With optB88-vdW, we obtain for the (100) surface plane of ordered InP₀.₈Sb₀.₂ [I4̄m2, no. 119] (6.4 Å thick) an ionization potential (IP) of 4.78 eV.
With DFT (PBE), we obtain for the (001) surface plane of Cu2Sb-type manganese aluminum germanide (17.5 Å thick) a vacuum work function of 4.59 eV.
With DFT-LDA, we obtain for a sheet of MoSeS [C2/m] (1 layer) an electron affinity (EA) of 4.27 eV.
Calculations on Al2Ga2SbAs3 [Cmm2] with SCAN yield a formation energy of -0.38 eV per atom.
With DFT (PBE), we obtain for a neutral hafnium vacancy (site 2 of 2) in ordered Mg₀.₅Zn₀.₅HfO₃ [R3, no. 146] (40-atom supercell) an average outward displacement of the defect's nearest neighbors of -0.021 angstrom and a displacement d_max of the most displaced host atom of 2.963 angstrom.
With PBE+D3(BJ), we obtain for neutral interstitial gallium in ordered GaTe₀.₂₅Se₀.₅S₀.₂₅ [P3m1, no. 156] (32-atom supercell) a displacement d_max of the most displaced host atom of 0.282 angstrom.
With DFT-LDA, we obtain for AsClGe₃S₂Sn [Pm, no. 6] (remark: doubtful) a CBM effective mass of 0.28 m₀.
With DFT (PBEsol), we obtain for the (100) surface plane of α-diplatinum silicide (9.8 Å thick) a surface energy γ of 1.83 J/m².
Calculations on L10 iron platinum [P4/mmm, no. 123] with WC (remark: doubtful: it includes the strain energy of another functional's geometry) yield a formation energy of -0.23 eV per atom. In experiments on it, the formation enthalpy is -45.9 kJ/mol, or -0.238 eV per atom (give or take 0.02).
With PET-OMAD-S (machine-learned potential), we obtain for the (110) surface plane of chalcopyrite cadmium silicon arsenide [I4̄2d, no. 122] (6.3 Å thick) a surface energy γ of 0.61 J/m².
Calculations on a sheet of WS2 [P63/mmc] (4 layers) with DFT (PBE) yield a directionally averaged hole effective mass (harmonic mean) of 0.613 m₀.
With RPBE, we obtain for the (110) surface of AlN [F-43m] (10.8 Å film) (remark: doubtful: it includes the strain energy of another functional's geometry) a surface energy γ of 2.33 J/m².
With PBE0, we obtain for phosphorus replacing selenium in Se₄Tl₃V [I4̄3m, no. 217] (12.5% P-doped) a computed HOMO-LUMO energy gap ΔE_HL of 0.000 eV.
With r2SCAN meta-GGA, we obtain for GeRuS [Pmn2₁, no. 31] a formation energy of -0.49 eV per atom.
With RPBE, we obtain for C [Fd-3m] a V/N of 5.8 Å3/atom. In experiments on it, the volume is 5.67 Å³/atom (293 K, diffraction).
With DFT (PBE), we obtain for nitrogen replacing oxygen (site 1 of 2) in magnesium orthogermanate [P3̄m1, no. 164] (site fraction 1/16) an a of 6.057 angstrom, a c of 5.042 angstrom, an average nearest-neighbor distance at the doped site of 1.779 angstrom and a lattice volume change on a per-atom basis of 0.704 %.
With MACE-MPA-0 (machine-learned potential), we obtain for the (100) surface plane of α-dicobalt silicide (7.2 Å thick) a surface energy γ of 2.33 J/m².
Calculations on a sheet of HfSTe [P3m1, no. 156] (4-layer) with PBE+rVV10L yield a mean density of states in a window of roughly ±0.2 eV centred on E_F of 0.227 states/eV per atom.
Calculations on the (010) surface plane of Ge₂Sn [Imm2, no. 44] (H-terminated 19.3 Å slab) with DFT (PBE) yield a surface energy referenced to the bulk and molecular H₂ of 0.443 J/m².
With r2SCAN meta-GGA, we obtain for the (101̄0) surface plane of 1T-palladium ditelluride (14.2 Å thick) a mean density of states in a window of roughly ±0.2 eV centred on E_F of 0.331 states/eV per atom.
Calculations on carbon replacing nitrogen (site 3 of 6) in ordered Ga₀.₅Al₀.₅N [P3m1, no. 156] (site fraction 1/24) with r2SCAN meta-GGA yield a largest atomic spin magnetic moment of 0.383 Bohr magnetons.
With MACE-MPA-0 (machine-learned potential), we obtain for CoPtSi₄ [P4/mmm, no. 123] a formation energy of -0.44 eV per atom.
With DFT (PBE), we obtain for a neutral yttrium vacancy in rocksalt yttrium bismuthide [Fm3̄m, no. 225] (32-atom supercell, Y-rich conditions) (remark: doubtful) a ΔE_f of 3.57 eV.
With DFT (PBE), we obtain for gallium replacing tin (site 1 of 3) in ordered Sn₀.₃₁₂₅Ge₀.₆₈₇₅ [Pmm2, no. 25] (site fraction 1/10) a mean density of states in a window of roughly ±0.4 eV centred on E_F of 0.116 states/eV per atom.